C₂₀H₁₀N₂ (P1̄), at a pressure of 1.5 GPa | HSE06+D3(BJ) (remark: doubtful: the cell isn't fully relaxed) | me* 2.49 m_e
InPt₃ (I4/mmm), +0.8% [110] uniaxial strain | HSE06 | atomic volume 16.3 Å³/atom; vs measured: unstrained InPt3 (Pm-3m): volume 15.86 Å³/atom (diffraction)
Al₂Cu₄Ni (I4mm) | optB86b-vdW | calculated E_gap 0.00 eV
AlCrF₆ (R3̄) | WC | magnetization M 0.38 μB per atom